{"formula": "trichromium silicide (Cr₃Si)", "sg": "Pm3̄n", "xc": "vdW-DF2", "isotropic shear modulus [GPa]": 132, "isotropic Young's modulus [GPa]": 330, "isotropic Poisson's ratio": 0.249, "elastic constant C11 [GPa]": 422, "elastic constant C12 [GPa]": 117, "elastic constant C13 [GPa]": 117, "observed": "shear modulus 137 GPa, Young's modulus 351 GPa, Poisson's ratio 0.286, C11 416 GPa, C12 98.7 GPa"}